## SnTiS2Se2 [P3m1, trigonal]
PBE+D3(BJ) results
density: 5.054 g/cm^3
mean nearest-neighbour distance: 2.575 angstrom
lattice parameter a: 3.550 angstrom
c-axis lattice parameter: 11.70 angstrom
avg. NN distance at the Ti site (6 neighbors): 2.537 angstrom

## Ga4N3P [P-6m2, hexagonal]
r²SCAN+D3(BJ) results
density: 4.137 g/cm^3
mean nearest-neighbour distance: 1.964 angstrom
lattice parameter a: 3.402 angstrom
c-axis lattice parameter: 14.09 angstrom
avg. NN distance at the Ga site (3 neighbors): 1.964 angstrom

## SrBiCuS3 [Cmcm, orthorhombic]
DFT (PBEsol) results
density: 5.756 g/cm^3
mean nearest-neighbour distance: 2.536 angstrom
lattice parameter a: 3.953 angstrom
lattice parameter b: 12.81 angstrom
c-axis lattice parameter: 10.40 angstrom
avg. NN distance at the Bi site (6 neighbors): 2.792 angstrom

## HfSnO4 [P-4m2, tetragonal]
DFT (PBEsol) results
density: 8.939 g/cm^3
mean nearest-neighbour distance: 2.038 angstrom
lattice parameter a: 3.558 angstrom
c-axis lattice parameter: 5.299 angstrom
avg. NN distance at the Sn site (4 neighbors): 2.047 angstrom

## Mg2HfSnO6 [P4/mmm, tetragonal]
DFT (PBEsol) results
density: 5.679 g/cm^3
mean nearest-neighbour distance: 2.161 angstrom
lattice parameter a: 4.024 angstrom
c-axis lattice parameter: 7.980 angstrom
avg. NN distance at the Mg site (12 neighbors): 2.837 angstrom

## B1-MoN [Fm-3m]
DFT (PBEsol) results
density: 9.218 g/cm^3
mean nearest-neighbour distance: 2.148 angstrom
lattice parameter a: 4.295 angstrom
avg. NN distance at the Mo site (6 neighbors): 2.148 angstrom
measured: MoN (B1 (rock-salt), Fm-3m): a = 4.21 Å (polycrystalline sputtered film, stoichiometric, X-ray diffraction); MoN (hexagonal): density 9.2 g/cm³ (298 K)

## Sr2TiSnO6 [Fm-3m, cubic], -2.4% uniaxial strain along [110]
DFT (PBE) results
density: 5.649 g/cm^3
mean nearest-neighbour distance: 2.126 angstrom
shortest bond length from O to its first coordination sphere: 1.943 angstrom
maximum first-shell bond length around oxygen: 2.071 angstrom
mean transverse strain ε_trans: 0.651 %

## Zn4CdSeTe4 [P4mm, tetragonal]
DFT (PBE) results
density: 5.107 g/cm^3
mean nearest-neighbour distance: 2.808 angstrom
lattice parameter a: 3.984 angstrom
c-axis lattice parameter: 19.73 angstrom
avg. NN distance at the Cd site (5 neighbors): 3.070 angstrom

## RuCoNi2B4 [Pm, monoclinic]
DFT (PBE) results
density: 7.857 g/cm^3
mean nearest-neighbour distance: 1.974 angstrom
lattice parameter a: 4.029 angstrom
lattice parameter b: 3.045 angstrom
c-axis lattice parameter: 5.524 angstrom
angle β between the conventional lattice vectors a and c: 91.27 degrees

## TaVS8 [P422, tetragonal]
DFT (PBE) results
density: 4.444 g/cm^3
mean nearest-neighbour distance: 2.258 angstrom
lattice parameter a: 5.471 angstrom
c-axis lattice parameter: 6.096 angstrom
avg. NN distance at the V site (8 neighbors): 2.489 angstrom

## InY3Al2N6 [P3m1, trigonal]
DFT (PBEsol) results
density: 4.823 g/cm^3
mean nearest-neighbour distance: 2.065 angstrom
lattice parameter a: 3.514 angstrom
c-axis lattice parameter: 16.73 angstrom
avg. NN distance at the Y site (4 neighbors): 2.207 angstrom

## TaNbS5 [I4mm, tetragonal]
DFT (PBE) results
density: 2.987 g/cm^3
mean nearest-neighbour distance: 2.331 angstrom
lattice parameter a: 6.498 angstrom
c-axis lattice parameter: 11.43 angstrom
avg. NN distance at the S site (2 neighbors): 2.351 angstrom

## InGa2Al3As6 [Pm, monoclinic]
DFT (PBEsol) results
density: 4.594 g/cm^3
mean nearest-neighbour distance: 2.467 angstrom
lattice parameter a: 5.715 angstrom
lattice parameter b: 4.067 angstrom
c-axis lattice parameter: 12.21 angstrom
angle β between the conventional lattice vectors a and c: 90.01 degrees

## L12 Pd3Fe [Pm-3m, cubic]
DFT (PBEsol) results
density: 11.11 g/cm^3
mean nearest-neighbour distance: 2.706 angstrom
lattice parameter a: 3.827 angstrom
avg. NN distance at the Pd site (12 neighbors): 2.706 angstrom
measured: a = 3.849 Å

## ZrV2W3 [Cmmm, orthorhombic]
DFT-LDA results
density: 13.56 g/cm^3
mean nearest-neighbour distance: 2.592 angstrom
lattice parameter a: 3.092 angstrom
lattice parameter b: 4.494 angstrom
c-axis lattice parameter: 13.12 angstrom
avg. NN distance at the Zr site (14 neighbors): 3.001 angstrom

## Cr6CdGe [Pm-3], -1.6% biaxial strain in the (001) plane
DFT (PBEsol) results
density: 8.492 g/cm^3
mean nearest-neighbour distance: 2.216 angstrom
shortest bond length from Cr to its first coordination sphere: 2.064 angstrom
maximum first-shell bond length around chromium: 2.131 angstrom
lattice strain perpendicular to the (001) planes: 1.071 %

## La2NiTiO6 [P4/mmm, tetragonal]
DFT (PBEsol) results
density: 6.923 g/cm^3
mean nearest-neighbour distance: 2.063 angstrom
lattice parameter a: 3.871 angstrom
c-axis lattice parameter: 7.689 angstrom
avg. NN distance at the Ti site (6 neighbors): 1.926 angstrom

## barium copper sulfur fluoride [P4/nmm, tetragonal]
DFT-LDA results
density: 5.936 g/cm^3
mean nearest-neighbour distance: 2.462 angstrom
lattice parameter a: 3.987 angstrom
c-axis lattice parameter: 8.867 angstrom
avg. NN distance at the S site (4 neighbors): 2.369 angstrom
measured: a = 4.123, c = 9.033 Å

## full-Heusler LiPd2Ge
DFT (PBE) results
density: 8.632 g/cm^3
mean nearest-neighbour distance: 2.634 angstrom
lattice parameter a: 6.082 angstrom
avg. NN distance at the Ge site (8 neighbors): 2.634 angstrom
measured: a = 6.01 Å (Heusler (L2_1A type), X-ray diffraction)

## BaHg [Pm-3m, cubic]
DFT (PBE) results
density: 7.468 g/cm^3
mean nearest-neighbour distance: 3.654 angstrom
lattice parameter a: 4.220 angstrom
avg. NN distance at the Ba site (8 neighbors): 3.654 angstrom
measured: a = 4.125 Å (CsCl type)

## Sn2Bi2Se5 [Cm, monoclinic]
r2SCAN meta-GGA results
density: 6.450 g/cm^3
mean nearest-neighbour distance: 2.806 angstrom
lattice parameter a: 13.45 angstrom
lattice parameter b: 5.936 angstrom
c-axis lattice parameter: 9.481 angstrom
angle β between the conventional lattice vectors a and c: 134.4 degrees
measured: Sn2Bi2Se5 (orthorhombic): density 6.7046 g/cm³ (calculated from X-ray cell)

## Ga6Al2SbAs7 [P3m1, trigonal]
DFT (PBEsol) results
density: 4.940 g/cm^3
mean nearest-neighbour distance: 2.468 angstrom
lattice parameter a: 4.038 angstrom
c-axis lattice parameter: 26.63 angstrom
avg. NN distance at the Sb site (4 neighbors): 2.593 angstrom

## CaLi2 [I4/mmm, tetragonal]
DFT (PBEsol) results
density: 1.095 g/cm^3
mean nearest-neighbour distance: 3.151 angstrom
lattice parameter a: 3.795 angstrom
c-axis lattice parameter: 11.36 angstrom
avg. NN distance at the Li site (13 neighbors): 3.423 angstrom

## hexagonal Ni2In [P63/mmc, hexagonal]
DFT (PBEsol) results
density: 9.545 g/cm^3
mean nearest-neighbour distance: 2.497 angstrom
lattice parameter a: 4.250 angstrom
c-axis lattice parameter: 5.165 angstrom
avg. NN distance at the In site (11 neighbors): 2.651 angstrom
measured: a = 4.179, c = 5.131 Å (β, Ni2In type)

## Zr2Al [I4/mcm, tetragonal]
DFT (PBEsol) results
density: 5.694 g/cm^3
mean nearest-neighbour distance: 2.816 angstrom
lattice parameter a: 6.759 angstrom
c-axis lattice parameter: 5.348 angstrom
avg. NN distance at the Al site (10 neighbors): 2.852 angstrom
measured: a = 6.854, c = 5.501 Å (powder, X-ray diffraction); Zr2Al (phase not stated): density 5.654 g/cm³ (X-ray density)

## PbSb2O6-type strontium metaantimonate [P-31m, trigonal]
DFT (PBEsol) results
density: 5.452 g/cm^3
mean nearest-neighbour distance: 2.058 angstrom
lattice parameter a: 5.286 angstrom
c-axis lattice parameter: 5.376 angstrom
avg. NN distance at the Sb site (6 neighbors): 1.998 angstrom
measured: a = 5.272, c = 5.366 Å (294 K, diffraction)

## Hf3NbO8 [Amm2, orthorhombic]
DFT (PBEsol) results
density: 9.802 g/cm^3
mean nearest-neighbour distance: 2.048 angstrom
lattice parameter a: 3.550 angstrom
lattice parameter b: 7.091 angstrom
c-axis lattice parameter: 10.18 angstrom
avg. NN distance at the Nb site (4 neighbors): 2.034 angstrom

## Fe [Fm-3m]
DFT (PBEsol) results
remark: doubtful
density: 9.418 g/cm^3
mean nearest-neighbour distance: 2.406 angstrom
lattice parameter a: 3.402 angstrom
avg. NN distance at the Fe site (12 neighbors): 2.406 angstrom
measured: Fe (Fm-3m): a = 3.577 Å (nanostructure); Fe (Im-3m): density 7.86 g/cm³ (pure)

## WZ indium(III) phosphide
DFT (PBEsol) results
density: 4.780 g/cm^3
mean nearest-neighbour distance: 2.541 angstrom
lattice parameter a: 4.146 angstrom
c-axis lattice parameter: 6.805 angstrom
avg. NN distance at the In site (4 neighbors): 2.543 angstrom
measured: InP (P63mc): a = 4.142, c = 6.801 Å (nanostructure, X-ray diffraction); InP (zincblende, F-43m): density 4.78 g/cm³

## Pt2Au [P-3m1]
DFT (PBE) results
density: 19.92 g/cm^3
mean nearest-neighbour distance: 2.822 angstrom
lattice parameter a: 2.828 angstrom
c-axis lattice parameter: 7.064 angstrom
avg. NN distance at the Au site (12 neighbors): 2.859 angstrom

## TiVCu2 [Pmm2, orthorhombic]
DFT (PBE) results
density: 6.886 g/cm^3
mean nearest-neighbour distance: 2.602 angstrom
lattice parameter a: 2.637 angstrom
lattice parameter b: 4.558 angstrom
c-axis lattice parameter: 4.532 angstrom
avg. NN distance at the V site (12 neighbors): 2.678 angstrom

## Fe2PtCo [Cmmm]
DFT (PBEsol) results
density: 12.41 g/cm^3
mean nearest-neighbour distance: 2.578 angstrom
lattice parameter a: 5.184 angstrom
lattice parameter b: 7.214 angstrom
c-axis lattice parameter: 2.616 angstrom
avg. NN distance at the Co site (12 neighbors): 2.586 angstrom